Calculated properties

With PBEsol, we obtain for a zirconium atom occupying a titanium lattice site in cubic Ti2WNi (No. 225) (sublattice concentration 1/16) a substitution energy of 0.5 eV.

Calculations on monoclinic SrCa5O6 (No. 12) with HSE06 yield a volume of 14 Å³/atom.

With PET-OMAD-S (machine-learned potential), we obtain for monoclinic Zn2Sn2PBiSb2 (No. 5) a volume of 29 Å³/atom.

Calculations on monoclinic IrNiCuAg4 (No. 8) with HSE06 yield a calculated band gap of 0.0 eV.

Calculations on tetragonal Ti6In2N (No. 123) with BLYP yield a density of states within about 0.4 eV of the Fermi level of 1.253 states/eV per atom.

With PET-OMAD-S (machine-learned potential), we obtain for Zn substituting for Al in Ti4Al3 (Cmmm) (1 in 12) a substitution energy of 0.3 eV.

Calculations on the hexagonal Ba3Ca (11-20) surface (No. 187) (4.2 Å slab) with r2SCAN (remark: doubtful: a label or description may not fit the structure that was computed) yield a density of states within about 0.2 eV of the Fermi level of 2.094 states/eV per atom.

With r2SCAN, we obtain for the (111) surface of Ni6Zn2C (Fm-3m) (4.2 Å film) a work function of 5.1 eV.

Calculations on a neutral silicon antisite on the copper site (site 3 of 5) in monoclinic Cu5Si (No. 8) (36-atom supercell, Cu-rich conditions) with LDA (remark: doubtful: it includes the strain energy of another functional's geometry) yield a defect formation energy of 0.2 eV.

With GAM, we obtain for a neutral vacancy on the platinum sublattice (next to 4 Ni and 8 Pt) in tetragonal FePt2Ni (No. 99) (32 atoms per supercell, pure elements as reference) (remark: doubtful: it includes the strain energy of another functional's geometry) a defect formation energy of 1.5 eV.

With r2SCAN, we obtain for GaAl4P2Sb2As (C2) a volume of 24 Å³/atom.

With BEEF-vdW, we obtain for monoclinic Hf3TiN4 (No. 12) a density of states within about 0.4 eV of the Fermi level of 0.370 states/eV per atom.

Calculations on MnWO4 (P-1) with HISS yield a density of states within about 0.4 eV of the Fermi level of 0.001 states/eV per atom and a largest spin moment on one atom of 4.415 μB. As measured, MnWO4 (wolframite, monoclinic P2/c) has an ordered moment of 4.5 μB (for Mn, 9 K, neutron diffraction).

With AM05, we obtain for a neutral vacancy on the calcium sublattice in tetragonal RbKCaH4 (No. 107) (35 atoms per supercell, pure elements as reference) (remark: doubtful: it includes the strain energy of another functional's geometry) a defect formation energy of 6.6 eV.

With PBEsol, we obtain for hexagonal LuScO3 (No. 194) (remark: without LO-TO splitting) a top optical phonon of 677 cm-1.

Calculations on monoclinic Sc4BBrCl4 (No. 12) with vdW-DF3-opt2 yield a calculated band gap of 0.0 eV.